Computed values

When Ba2TiNbO6 in Fm-3m is calculated with WC, the DOS near EF (about ±0.4 eV) is 0.219 states/eV per atom.
We ran DFT (r2SCAN) on substitutional Cu on the Ge site (CuGe) (4-fold site) in Sr2Ir4InGe3 in C222 (1 out of 9) and found that its substitution energy E_sub is 0.8 eV.
We ran hybrid DFT (HSE06) on a neutral missing Sn atom (VSn) in Y10Sn3As3 in P-62m (32-atom host supercell) and found that its DOS near EF (about ±0.4 eV) is 0.618 states/eV per atom.
When the (11-20) surface plane of AcGaF6 in R-3m (3.6-Å-thick slab) is calculated with DFT (r2SCAN), the surface formation energy is 0.5 J m⁻².
When substitutional I on the Br site (IBr) (site 1 of 2) in Na2PbMnBr6 in R3 (1 out of 18) is calculated with DFT (r2SCAN), the net spin magnetisation per cell is 15 μ_B and the largest on-site spin moment is 4.613 μ_B.
When Cs4Au2Cu2TeSe2S in P1 is calculated with vdW-DF-cx, the formation energy referenced to the Cm phases of Cs2AuCuTeSe and Cs2AuCuSeS is 3.786 meV/atom.
When substitutional Ga on the In site (GaIn) in Sc3Ni8In in R3m (1 out of 4) is calculated with r²SCAN+rVV10, the substitution energy E_sub is -0.1 eV.
When Ba2ScN4 in I4/mmm is calculated with DFT (r2SCAN), the DOS near EF (about ±0.4 eV) is 1.006 states/eV per atom.
When AgCu5 in P4/mmm is calculated with EAM (force field), the cell volume per atom is 13 Å^3/atom.
We ran hybrid DFT (HSE06) on the (110) surface plane of Au5Ag4Zn4 in I4/m (7.1-Å-thick slab) and found that its calculated energy band gap is 0.0 eV.
When Mg7Zn2Al2 in C2/m is calculated with MACE-MPA-0 (machine-learned potential), the wavenumber of the lowest-lying optical phonon at the Brillouin zone centre (negative if imaginary) is 66.04 1/cm.
When neutral vanadium on the Ir site in TiV2Ir in P42/mmc (32-atom supercell, referenced to the pure elements) is calculated with DFT (r2SCAN), the ΔEf is 2.6 eV.
We ran DFT (r2SCAN) on substitutional S on the Sb site (SSb) (site 1 of 2) in In5AlP4Sb2 in P3m1 (1 out of 6) and found that its substitution energy E_sub is -0.7 eV.
When the (100) surface plane of CaMgGe in Pnma (14.8-Å-thick slab) is calculated with hybrid DFT (HSE06), the calculated direct band gap is 0.525 eV.
When In6NAs5 in Cm is calculated with B3LYP (remark: doubtful), the calculated width of the largest electronic gap close to EF is 0.287 eV and the calculated electronic gap between occupied and empty levels is 0.287 eV.
When the (10-11) surface plane of RhPd4 in R-3m (4.7-Å-thick slab) is calculated with PET-OMat-S (machine-learned potential), the surface formation energy is 1.6 J m⁻².
When Cd7Se2Te5 in R3m is calculated with r²SCANh, the calculated width of the largest electronic gap close to EF is 1.218 eV and the calculated electronic gap between occupied and empty levels is 1.218 eV. Experimentally, Cd7Se2Te5 (alloy, F-43m) has a band gap of 1.39 eV (film, 295 K, band-edge).
When neutral Ca on the Mg site (CaMg) (site 4 of 5) in CaMg14Zr in P4/mmm (32-atom supercell, referenced to the pure elements) is calculated with DFT (r2SCAN), the ΔEf is 0.3 eV.
When the (100) surface plane of In2STe2 in Imm2 (6.5-Å-thick slab) is calculated with EV93, the EA is 3.6 eV.
When Ag substituting for Mg (site 2 of 3) in Mg5RhCu4 in P4/mmm (1 in 20) is calculated with SevenNet-l3i5 (machine-learned potential) (remark: doubtful: it relaxed to a cell whose proportions differ from the given one's by over 8%), the substitution energy E_sub is 0.4 eV.
When ordered Hf0.5Zr0.5NbN2 in C2/m is calculated with DFT (r2SCAN), the lattice parameter along the a axis is 10.52 angstrom, the unit cell dimension b is 3.175 angstrom, the lattice parameter c is 5.496 angstrom and the angle β between the conventional lattice vectors a and c is 99.21 °.
We ran DSH on substitutional P on the Se site (PSe) in wurtzite MgSe (1 out of 24) and found that its calculated electronic gap between occupied and empty levels is 2.359 eV, its net spin magnetisation per cell is 1 μ_B and its largest on-site spin moment is 0.312 μ_B.
When the (11-20) surface plane of Pb4SnSSe4 in R3m (8.5-Å-thick slab) is calculated with hybrid DFT (HSE06), the ionisation energy is 4.8 eV.
We ran hybrid DFT (HSE06) on a neutral missing In atom (VIn) (site 1 of 2) in MgTiCu4In2 in P4/mmm (32-atom host supercell) and found that its DOS near EF (about ±0.4 eV) is 0.306 states/eV per atom.
We ran BEEF-vdW on the (001) surface of CaNiGa4 in Pmma (20.5 Å film) and found that its calculated energy band gap is 0.0 eV.
When the (001) surface plane of ScNiAl2 in Cmcm (6.6-Å-thick slab) is calculated with r²SCAN+rVV10, the surface formation energy is 2.2 J m⁻².
We ran r²SCAN+D3(BJ) on substitutional Sn on the As site (SnAs) in ordered In0.25Ga0.75P0.5As0.5 in Amm2 (1 out of 8) (remark: doubtful) and found that its substitution energy E_sub is 1.9 eV.
When Ga6As3P2Sb in Cm is calculated with MACE-MPA-0 (machine-learned potential), the enthalpy of formation is -0.2 eV/atom.
When Ga substituting for Si in SiO2 in R-3 (8.33% Ga) is calculated with hybrid DFT (HSE06), the calculated width of the largest electronic gap close to EF is 5.371 eV, the calculated electronic gap between occupied and empty levels is 1.695 eV, the net spin magnetisation per cell is 1 μ_B and the largest on-site spin moment is 0.470 μ_B. In the lab, undoped SiO2 (amorphous, fused silica) shows a band gap of 9.0 eV (298 K).
We ran HISS on substitutional I on the Se site (ISe) (site 2 of 2) in Y8GaSe4S3 in R-3m (I doping level: 25%) and found that its DOS near EF (about ±0.4 eV) is 0.265 states/eV per atom.
We ran DFT-PBEsol on a neutral B-on-N antisite in NaSr4B3N6 in Im-3m (28-atom cell) and found that its net spin magnetisation per cell is 2 μ_B and its largest on-site spin moment is 0.315 μ_B.
We ran DFT-PBEsol on a slab model of the (001) surface of EuVO4 (approximately 11 Å thick) and found that its lattice parameter along the a axis is 5.075 angstrom, its unit cell dimension b is 5.075 angstrom, its average nearest-neighbor distance ⟨dNN⟩ is 1.818 angstrom and its out-of-plane distance between the outermost atoms is 10.28 angstrom.